Simulation summary

| Formula | Space group | measured | Functional | Result |
|---|---|---|---|---|
| barium americium tungsten oxide Ba₂AmWO₆ | C2/m | - | r2SCAN+U shifted to the HSE06 gap | n (E ∥ b, λ = 589 nm) 1.70; principal index of refraction at λ = 589 nm with vibration direction 6° from c 2.30; refractive index (589 nm, nearly ⊥ bc plane) 2.35 |
| norsethite barium magnesium carbonate | R-3c | refractive index 1.694 (at 589 nm, in the basal plane, 298 K, immersion), refractive index 1.519 (at 589 nm, along c, 298 K, immersion) | r2SCAN shifted to the HSE06 gap | real part of the refractive index at 589 nm with the electric field perpendicular to c 1.71; index of refraction for c-polarized light (589 nm) 1.54 |
| C₂₂H₂₂CoN₄O₆ | P-1 | - | r2SCAN+rVV10 shifted to the HSE06 gap | principal refractive index at 589 nm (30° from a) 1.60; principal refractive index at 589 nm (25° from b) 1.69; principal index of refraction at λ = 589 nm with vibration direction 24° from c 2.05 |
| C₈H₁₂MnN₁₀O₂ | Cc | - | r2SCAN+rVV10 shifted to the HSE06 gap | principal refractive index at 589 nm (11° from a) 1.55; n (E ∥ b, λ = 589 nm) 1.71; principal index of refraction at λ = 589 nm with vibration direction 35° from c 1.76 |
| Co₃OF₅ | P-1 | - | r2SCAN+U shifted to the HSE06 gap | principal refractive index at 589 nm (44° from a) 1.63; principal index of refraction at λ = 589 nm with vibration direction 40° from c 1.77; principal refractive index at 589 nm (46° from a) 2.38 |
| BeBrCl | Ima2 | - | r2SCAN+rVV10 shifted to the HSE06 gap | n_a(589 nm) 1.78; n (E ∥ b, λ = 589 nm) 1.73; index of refraction for c-polarized light (589 nm) 1.73 |
| C₁₂H₁₄Br₂CdN₂ | P2₁/c | - | r2SCAN+rVV10 shifted to the HSE06 gap | principal refractive index at 589 nm (27° from a) 1.66; n (E ∥ b, λ = 589 nm) 1.89; principal index of refraction at λ = 589 nm with vibration direction 25° from c 1.93 |
| C36H34N2NiO6 | P-1 | - | r2SCAN+rVV10 shifted to the HSE06 gap | principal refractive index at 589 nm (26° from b) 1.67; principal index of refraction at λ = 589 nm with vibration direction 53° from c 1.94; principal index of refraction at λ = 589 nm with vibration direction 38° from c 2.21 |
| sodium manganese vanadium selenide NaMnVSe₃ | P2₁/m | - | r2SCAN shifted to the HSE06 gap | n_a(589 nm) 2.75; refractive index at 589 nm normal to the ab plane 2.91; n (E ∥ b, λ = 589 nm) 3.13 |
| francium lithium fluoride Fr₃Li₂F₅ | Fmm2 | - | r2SCAN shifted to the HSE06 gap | n_a(589 nm) 1.57; n (E ∥ b, λ = 589 nm) 1.58; index of refraction for c-polarized light (589 nm) 1.58 |
| NaGe₂N₃ | Cmc2₁ | - | r2SCAN shifted to the HSE06 gap | n_a(589 nm) 2.17; n (E ∥ b, λ = 589 nm) 2.12; index of refraction for c-polarized light (589 nm) 2.11 |
| sodium thallium calcium chloride NaTlCa₂Cl₆ | R3 | - | r2SCAN+rVV10 shifted to the HSE06 gap | real part of the refractive index at 589 nm with the electric field perpendicular to c 1.77; index of refraction for c-polarized light (589 nm) 1.75 |
| Tl2SnI4 | Cmmm | - | r2SCAN shifted to the HSE06 gap + SOC | n_a(589 nm) 2.69; n (E ∥ b, λ = 589 nm) 2.66; index of refraction for c-polarized light (589 nm) 2.71 |
| barium aluminum titanium oxide BaAl₂Ti₂O₈ | P-3 | - | r2SCAN shifted to the HSE06 gap | real part of the refractive index at 589 nm with the electric field perpendicular to c 1.72; index of refraction for c-polarized light (589 nm) 1.75 |
| SbP₂O₆F | C2/c | - | r2SCAN shifted to the HSE06 gap | n (E ∥ b, λ = 589 nm) 1.65; refractive index at 589 nm normal to the ab plane 1.69; n_a(589 nm) 1.71 |
| Na₂CoN₄O₁₂ | P2₁/c | - | r2SCAN+U shifted to the HSE06 gap | n (E ∥ b, λ = 589 nm) 1.62; principal index of refraction at λ = 589 nm with vibration direction 12° from c 1.63; principal refractive index at 589 nm (28° from a) 1.64 |
| Rb2MgNiF6 | P4/mmm | - | r2SCAN+U shifted to the HSE06 gap | real part of the refractive index at 589 nm with the electric field perpendicular to c 1.50; index of refraction for c-polarized light (589 nm) 1.51 |
| ScSO₄Cl | P4/nmm | - | r2SCAN shifted to the HSE06 gap | real part of the refractive index at 589 nm with the electric field perpendicular to c 1.71; index of refraction for c-polarized light (589 nm) 1.81 |
| lithium barium uranium selenide Li₃Ba₂USe₆ | C2/m | - | r2SCAN+rVV10 shifted to the HSE06 gap | n (E ∥ b, λ = 589 nm) 2.62; refractive index (589 nm, nearly ⊥ bc plane) 2.62; principal index of refraction at λ = 589 nm with vibration direction 10° from c 2.67 |
| Ga₂BaTeO₆ | C2/c | - | r2SCAN shifted to the HSE06 gap | n (E ∥ b, λ = 589 nm) 1.86; principal refractive index at 589 nm (20° from a) 1.90; principal index of refraction at λ = 589 nm with vibration direction 37° from c 1.98 |
| strontium calcium manganese chloride SrCa₂MnCl₈ | P2/m | - | r2SCAN+U+rVV10 shifted to the HSE06 gap | principal refractive index at 589 nm (12° from a) 1.71; principal index of refraction at λ = 589 nm with vibration direction 11° from c 1.72; n (E ∥ b, λ = 589 nm) 1.74 |
| strontium lead chloride Sr₂PbCl₆ | P4₂/mnm | - | r2SCAN+rVV10 shifted to the HSE06 gap | real part of the refractive index at 589 nm with the electric field perpendicular to c 1.75; index of refraction for c-polarized light (589 nm) 1.80 |
| CmBrCl₂ | Pm | - | r2SCAN+rVV10 shifted to the HSE06 gap | principal refractive index at 589 nm (29° from a) 2.00; principal index of refraction at λ = 589 nm with vibration direction 57° from c 2.01; n (E ∥ b, λ = 589 nm) 2.05 |
| C₄H₁₆Cl₄N₂O₂Pd | P2₁/c | - | r2SCAN+rVV10 shifted to the HSE06 gap | n (E ∥ b, λ = 589 nm) 1.69; principal refractive index at 589 nm (29° from a) 1.77; principal index of refraction at λ = 589 nm with vibration direction 51° from c 1.79 |